Calculated properties

At the DFT (r2SCAN) level, Sn3HfS8 [P1] shows a theoretical largest eigenvalue gap in the neighborhood of the Fermi level of 0.475 eV and a theoretical energy gap between occupied and unoccupied states of 0.475 eV.
As measured, bulk Si (Fd-3m) has a smallest direct gap of 3.4 eV (300 K). According to DFT (PBE), the (001) surface of diamond cubic Si (10.9 Å thick hydrogen-passivated film) has a theoretical E_g (direct) of 1.180 eV.
According to LAK, the (001) surface of rock salt SnSe (9.0 Å thick) (remark: doubtful: it includes the strain energy of another functional's geometry) has a surface formation energy of 0.18 J m⁻².
According to SevenNet-0 (machine-learned potential), neutral interstitial N in AlCoFe2 [P4/mmm] (32-site supercell, all Δμ = 0 relative to the elemental phases) has a formation energy E_f of -0.54 eV.
According to revPBE, Ga3AlN3P [P3m1] (remark: doubtful: it includes the strain energy of another functional's geometry) has a ΔE_f of -0.28 eV/atom.
Experimentally, Sb2O4 (phase not stated) has a formation enthalpy of -907.5 kJ/mol (298 K). According to PBE+D3(BJ), β-SbO2 [C2/c] (remark: doubtful: it includes the strain energy of another functional's geometry) has a ΔE_f of -1.46 eV/atom.
According to DFT (PBE), a neutral La-on-Mg antisite in Ga2TlLa3Mg3 [P3] (27-atom simulation cell) (remark: doubtful: the moment doesn't fit the electron count, so bands are partly filled on this k-mesh) has a theoretical energy gap between occupied and unoccupied states of 0.000 eV.
According to optB88-vdW, Mo2WNbS8 [P-6m2] has a ΔE_f of -1.15 eV/atom.
According to DFT (r2SCAN), a neutral Be vacancy (site 2 of 4) in CdBe4S3Se2 [Cm] (30-atom cell) (remark: doubtful: the moment doesn't fit the electron count, so bands are partly filled on this k-mesh) has a net μ_spin per cell of 1.755 μB and a largest atomic spin magnetic moment of 0.284 μB.
According to DFT (PBEsol), AlIn2NP2 [P3m1] has a C44 of 32.53 GPa, a Poisson's ratio (Voigt–Reuss–Hill average) of 0.314, an empirically estimated Vickers hardness of 5.549 GPa, a longitudinal sound speed in the polycrystalline material of 5.457 km s⁻¹, a S-wave velocity of the polycrystalline material of 2.844 km s⁻¹ and a Debye temperature from elastic wave velocities of 347.6 K.
According to DFT (PBEsol), a (001)-oriented film of In (around 11 Å in thickness) has an average DOS within approximately ±0.2 eV of the Fermi level of 0.548 states/eV per atom.
At the DFT (r2SCAN) level, an Al dopant on a W site in WSiO4 [I-4m2] (1 of 4 replaced) shows a net μ_spin per cell of 1 μB and a largest atomic spin magnetic moment of 0.304 μB.
In experiments on AgP2VSe6 (C2), the saturation moment per atom is 0.15 μB (isothermal magnetization). According to DFT (PBE), AgP2VSe6 [C2] has a net spin moment of 0.20 μB per atom.
According to PBE+D3(BJ), RbKH2 [R-3m] has a theoretical E_g (direct) of 3.109 eV.
At the HSE06@PBE level, the (010) surface of RbBSe3 [P21/c] (6.1 Å thick) shows an ionisation energy of 4.39 eV.
According to DFT (PBEsol), the (001) surface of ε-Sn2Au (11.8 Å thick) has an average DOS within approximately ±0.2 eV of the Fermi level of 0.435 states/eV per atom.
According to DFT (PBE), the (100) surface of NbTi3 [I4/mmm] (6.0 Å thick) has a WF of 4.00 eV.
According to DFT (PBE), PdTe2 [Pa-3] has an a of 6.708 angstrom.
According to DFT (r2SCAN), the (10-11) surface of T2-Al2MgC2 (10.5 Å thick) has a theoretical E_g (direct) of 2.072 eV.
At the DFT-LDA level, a neutral Al vacancy in AlBN2 [P3m1] (under -1% of biaxial strain in the (0001) plane, 36-atom cell) shows a theoretical largest eigenvalue gap in the neighborhood of the Fermi level of 3.691 eV and a theoretical energy gap between occupied and unoccupied states of 0.000 eV.
At the DFT (PBEsol) level, the (010) surface of monoclinic PdBi2 (6.4 Å thick) shows a mean nearest-neighbor separation of 2.782 angstrom, a film thickness measured between the outermost atomic centers of 5.313 angstrom and a minimum distance between any two atoms of 2.764 angstrom.
Experiment gives undoped MnO (Fm-3m) a band gap of 4.13 eV (powder, UV-vis spectroscopy). At the DFT (PBE) level, a neutral vacant O site in MnO [R-3m] (28-atom simulation cell) shows a theoretical largest eigenvalue gap in the neighborhood of the Fermi level of 0.590 eV and a theoretical energy gap between occupied and unoccupied states of 0.590 eV.
According to DFT (PBE), the (11-20) surface of rhombohedral AlBiO3 [R3c] (5.4 Å thick) has an electron affinity χ of 2.64 eV.
In the lab, LiP5 (Pna21) shows a volume of 18.74 Å³/atom (diffraction). At the PET-OMAD-S (machine-learned potential) level, LiP5 [Pna21] shows an atomic volume of 18.2 Å³/atom.